Computed values

crystal; symmetry; system; experiment; functional; remark; result
Ge6H22N2O6P2; No. 14; -; -; PBE0; -; theoretical Eg 5.48 eV
Ag2ClI; No. 156; -; -; PET-OMAD-S (machine-learned potential); -; bulk modulus B0 33 GPa
NbVTi2O8; No. 21; -; -; LAK; -; magnetic moment per atom 0.17 μB per atom
KScTe2; No. 166; -; -; AM05; -; enthalpy of formation -1.22 eV atom⁻¹
NbWZr2S8; P3m1; at 1.5 GPa; -; r2SCAN+D3(BJ); -; "cell parameter a 3.382 Å; length of lattice vector c 24.03 Å; density 4.992 g/cm³; mean NN distance 2.497 Å; min. S–1NN distance 2.455 Å; largest S–ligand distance in the first coordination shell 2.533 Å"
Mo2CrRhN; No. 123; -; -; DFT-PBEsol; -; enthalpy of formation -0.28 eV atom⁻¹
ZnSnBi2; I-42d; -; -; DFT-HSE06; -; electronic density of states near the Fermi level (within about 0.2 eV) 0.021 states/eV per atom
Na3AuS2; No. 155; in the unit cell of Ag3AuS2; -; HSE12s; -; electron band mass 0.54 m0
Re2GaC; No. 187; -; -; DFT (LDA); -; "electronic density of states near the Fermi level (within about 0.2 eV) 0.699 states/eV per atom; average vF 4.202 10⁵ m/s"
LiAg4Zn4; No. 139; -; -; HISS; -; electronic density of states near the Fermi level (within about 0.2 eV) 0.216 states/eV per atom
Pb4SSe2Te; R3m; R3m order with 10% unlike pairs; -; DFT-PBEsol; -; enthalpy of formation -0.49 eV atom⁻¹
Pd3SeS3Te2; No. 156; in the unit cell of Pt3SeS3Te2; -; r2SCAN+D3(BJ); -; electronic density of states near the Fermi level (within about 0.2 eV) 0.409 states/eV per atom
LaIn3; No. 221; in the unit cell of CaIn3; -; WC; without LO-TO splitting; maximum zone-center phonon frequency (no LO-TO splitting) 157 cm⁻¹
TiCo4Ge3; I4/mmm; +1.2% biaxial strain in the (001) plane; -; DFT-r2SCAN; -; magnetic moment per atom 0.48 μB per atom
Au2GaPb2; Cmc21; -; -; r2SCAN+SOC; -; electronic density of states near the Fermi level (within about 0.2 eV) 0.279 states/eV per atom
GeSi5C5Sn; No. 25; -; -; r2SCAN+rVV10; -; enthalpy of formation 0.11 eV atom⁻¹
AgAu5Sn4Sb4; P-1; at 4 GPa; -; SOGGA; -; average volume per atom 22.4 Å³/atom
LiNbIrAl; No. 216; -; -; WC; -; average volume per atom 14.4 Å³/atom
Y3ScGa2Se6; Cm; -; -; DFT-PBEsol; -; average volume per atom 23.1 Å³/atom
Sc2MoO6; No. 121; -; -; PET-OMat-S (machine-learned potential); without LO-TO splitting; maximum zone-center phonon frequency (no LO-TO splitting) 885 cm⁻¹
AlBPSb; No. 6; -; -; MACE-MPA-0 (machine-learned potential); -; average volume per atom 19.5 Å³/atom
TaV2MoO6; No. 146; under biaxial strain of -0.8% in the (0001) plane; -; DFT-PBEsol; doubtful: the cells may differ in a second way, such as a distortion that only some of them made, so their differences needn't come from the stated change; magnetic moment per atom 0.31 μB per atom
RuO2; P42/mnm; +3% shear strain between [110] and [001]; unstrained RuO2 (P42/mnm): band gap = 0 eV (a metal, no gap); TASK; -; theoretical Eg 0.00 eV
CoAsS3; No. 12; -; -; r2SCAN+rVV10; -; electronic density of states near the Fermi level (within about 0.2 eV) 0.093 states/eV per atom
Ba2YAuO6; P4/mmm; P4/mmm order with 67% unlike pairs; -; DFT-HSE06; doubtful; electronic density of states near the Fermi level (within about 0.4 eV) 0.395 states/eV per atom
C4H6O; No. 15; -; -; HSE06+D3(BJ); without LO-TO splitting; maximum zone-center phonon frequency (no LO-TO splitting) 3167 cm⁻¹
hexagonal SrNiO3; P63/mmc; at 3 GPa; -; rev-vdW-DF2; -; reciprocal of the direction-averaged inverse hole effective mass 3.309 m0
scheelite-type NaO4I; -; under biaxial strain of +1% in the (001) plane; unstrained NaO4I (I41/a): volume = 14.18 Å³/atom (diffraction); PET-OMAD-S (machine-learned potential); -; average volume per atom 14.6 Å³/atom
Fe5Co6In; No. 71; -; -; BEEF-vdW; -; "electronic density of states near the Fermi level (within about 0.4 eV) 0.782 states/eV per atom; degree of spin polarisation around EF -59.44 %; maximum site-projected spin moment 2.779 μB"
BaAgF6; No. 12; -; -; DFT-PBEsol; -; electronic density of states near the Fermi level (within about 0.2 eV) 0.467 states/eV per atom
wurtzite cadmium(II) telluride; No. 186; under biaxial strain of +1.6% in the (10-10) plane; -; bond-order (force field); -; "strain energy Es 3.365 meV/atom; half-trace of the in-plane stress tensor (compression negative) 0.983 GPa"
CoNi2Al8; P-1; -; -; MACE-MPA-0 (machine-learned potential); -; bulk modulus B0 99 GPa